First-principles data

Q: What does r2SCAN+U give for triclinic SrZnCrP2O8 in P-1, no. 2?
A: The volume is 11.9 Å³ per atom.

Task: estimate the r2SCAN+rVV10 result for tetragonal BiGa2P in I-42d, no. 122.
Answer: volume 25.0 Å³ per atom

Q: What does r2SCAN meta-GGA give for tetragonal cadmium diarsenide in I4_122, no. 98?
A: The volume is 25.4 Å³ per atom.

Task: estimate the r2SCAN meta-GGA result for cubic GaPt6Nb in Fm-3m, no. 225.
Answer: volume 15.3 Å³ per atom

Task: estimate the r2SCAN+rVV10 result for orthorhombic Ag2KSbSe4 in Ama2, no. 40.
Answer: volume 28.3 Å³ per atom

Q: What does r2SCAN+rVV10 give for cubic strontium nitride in Ia-3, no. 206?
A: The volume is 22.7 Å³ per atom.

Q: What does r2SCAN meta-GGA give for monoclinic Ta3Rb2Br9 in C2/m, no. 12?
A: The volume is 32.0 Å³ per atom.

Task: estimate the r2SCAN meta-GGA result for rhombohedral Al2Li3 in R-3m, no. 166.
Answer: volume 16.2 Å³ per atom

Task: estimate the r2SCAN meta-GGA result for orthorhombic Bi3Zr2Hf in Cmcm, no. 63.
Answer: volume 25.1 Å³ per atom

Task: estimate the r2SCAN+rVV10 result for cubic magnesium silicide.
Answer: volume 21.1 Å³ per atom
Experiment gives it a volume of 21.22 Å³/atom (diffraction).

Task: estimate the HSEsol result for LiGaGe2Se6 in Cc.
Answer: volume 26.1 Å³ per atom

Q: What does r2SCAN+rVV10 give for rhombohedral SbAs3Te6 in R3m, no. 160?
A: The volume is 29.4 Å³ per atom.

Task: estimate the r2SCAN meta-GGA result for monoclinic NpBa2O5 in C2/c, no. 15.
Answer: volume 18.0 Å³ per atom

Q: What does r2SCAN+rVV10 give for tetragonal Ga2CuLiTe4 in I-4, no. 82?
A: The volume is 28.0 Å³ per atom.

Q: What does r2SCAN meta-GGA give for monoclinic HfNaCsTe3 in C2/c, no. 15?
A: The volume is 39.4 Å³ per atom.

Q: What does r2SCAN+rVV10 give for orthorhombic TaCoTe5 in Cmcm, no. 63?
A: The volume is 26.0 Å³ per atom.

Q: What does r2SCANh give for monoclinic Zr5SrO11 in P2_1/c, no. 14?
A: The volume is 14.6 Å³ per atom.

Task: estimate the r2SCAN meta-GGA result for orthorhombic Ga8Tb3 in Immm, no. 71.
Answer: volume 19.9 Å³ per atom

Task: estimate the r2SCAN meta-GGA result for tetragonal Ag2KAsO4 in I-42m, no. 121.
Answer: volume 15.3 Å³ per atom
Measurements on Ag2KAsO4 (I-42m) find a volume of 15.42 Å³/atom (293 K, diffraction).

Task: estimate the r2SCAN+rVV10 result for monoclinic ordered CdSnAs1.5P0.5 in C2, no. 5.
Answer: volume 27.2 Å³ per atom

Q: What does r2SCAN meta-GGA give for ZnMnCr4S8 in F-43m?
A: The volume is 18.1 Å³ per atom.

Q: What does r2SCAN meta-GGA give for rhombohedral In5MgS8 in R-3m, no. 166?
A: The volume is 23.2 Å³ per atom.

Task: estimate the r2SCAN meta-GGA result for tetragonal BeCN2 in I-4m2, no. 119.
Answer: volume 9.5 Å³ per atom

Q: What does HSE06 hybrid DFT give for monoclinic potassium carbodiimide in C2/m, no. 12?
A: The volume is 18.3 Å³ per atom.

Q: What does r2SCAN+rVV10 give for orthorhombic Sn2Pt2Mg in Pmmn, no. 59?
A: The volume is 19.5 Å³ per atom.

Q: What does r2SCAN meta-GGA give for Y2RuGe2 in C2/m?
A: The volume is 20.6 Å³ per atom.

Q: What does r2SCAN meta-GGA give for tetragonal ordered AgIn0.5Ga0.5S2 in I-4, no. 82?
A: The volume is 23.1 Å³ per atom.

Q: What does HSEsol give for orthorhombic sodium rhodanide in Pnma, no. 62?
A: The volume is 18.7 Å³ per atom.
In the lab, it shows a volume of 19.36 Å³/atom (diffraction).

Q: What does r2SCAN+rVV10 give for KZnAs in P-6m2?
A: The volume is 25.9 Å³ per atom.
In the lab, KZnAs (P63/mmc) shows a volume of 26.43 Å³/atom (diffraction).

Task: estimate the r2SCAN meta-GGA result for tetragonal ordered Cd0.5Zn0.5Se in P-4m2, no. 115.
Answer: volume 25.6 Å³ per atom

Task: estimate the r2SCAN meta-GGA result for Tb2O2Te in I4/mmm.
Answer: volume 19.3 Å³ per atom
When it is measured, the volume is 19.32 Å³/atom (diffraction).

Q: What does DFT (PBEsol) give for orthorhombic Bi3Ba6O in Cmc2_1, no. 36?
A: The volume is 44.3 Å³ per atom.